Crystal	Space group	System	experimental value	Functional	Remark	Result
BeAl2SiO6	Pnma	-	-	r2SCAN meta-GGA	-	volume 8.0 Å³/atom
monoclinic Li2GeSe2	No. 11	-	-	r2SCAN+rVV10	-	energy of formation -0.91 eV/atom
LiPtAl2	Fm-3m	(110) surface	-	r2SCAN meta-GGA	-	surface energy 1.28 J/m2
CrB-type SrGe	No. 63	(010)-oriented surface	-	r2SCAN+rVV10	-	surface energy 0.53 J/m2
cubic Pb3GeTe4	No. 217	-	-	r2SCAN+rVV10	-	computed band gap 1.00 eV
tetragonal LuPaO4	No. 123	-	-	HSE06 hybrid DFT	-	computed least direct gap 4.25 eV; density 10.44 g/cm³; energy above competing phases -119 meV/atom
rhombohedral Mg4Ni6Ge2AsO16	No. 166	-	-	r2SCAN+U	-	energy of formation -1.88 eV/atom
trigonal Cd3Sc2Ge3S12	No. 149	-	-	a learned potential, quasi-harmonic to first order, on a structure that the potential relaxed and DFT didn't	-	mean linear thermal expansion at 300 K by a learned potential 10.1 10⁻⁶/K; mean linear thermal expansion from 300 to 1000 K by a learned potential 10.8 10⁻⁶/K; mean Grüneisen parameter at 300 K by a learned potential 0.34; thermal pressure coefficient at 300 K by a learned potential 0.43 MPa/K; thermal expansion along a at 300 K by a learned potential 14.9 10⁻⁶/K; thermal expansion along b at 300 K by a learned potential 14.9 10⁻⁶/K
tetragonal MnCu3	No. 123	(102)-oriented surface	-	r2SCAN meta-GGA	-	surface energy 1.58 J/m2
trigonal SmLu2Bi3	No. 164	-	-	r2SCAN meta-GGA	4f moments left out	net moment 0.00 μB/atom
trigonal BaAs2O6	No. 162	temperature: 300	-	Boltzmann equation in PET-MAD, on a structure that the potential relaxed and DFT didn't	-	share of the lattice thermal conductivity that is tunnelling between modes at 300 K by the Boltzmann equation in a learned potential 2.96 %; share of the heat-carrying phonons' scattering that is by four-phonon collisions at 300 K by the Boltzmann equation in a learned potential 5.7 %; free path beyond which half of the heat is carried at 300 K by the Boltzmann equation in a learned potential 21.1 nm; lattice thermal conductivity along a at 300 K by the Boltzmann equation in a learned potential 13.44 W/(m K); lattice thermal conductivity along b at 300 K by the Boltzmann equation in a learned potential 13.44 W/(m K); lattice thermal conductivity along c at 300 K by the Boltzmann equation in a learned potential 5.21 W/(m K)
tetragonal Y2Mo2O7	No. 88	-	Y2Mo2O7 (Fd-3m): volume = 12.17 Å³/atom (diffraction)	r2SCAN+U	-	volume 12.4 Å³/atom
Ga3AlO6	R3	-	-	HSE06, with r2SCAN's spin-orbit correction	-	computed band gap in the photodiode 5.27 eV
Sn2As3P	Pbam	(010) surface	-	r2SCAN meta-GGA	-	ionization energy 5.26 eV
chalcopyrite AgInTe2	-	-	-	perturbation theory (r2SCAN)	-	electronic permittivity, as AMSET was given it 9.8
triclinic W3TeO12	No. 1	-	-	r2SCAN+U	-	net moment 0.00 μB/atom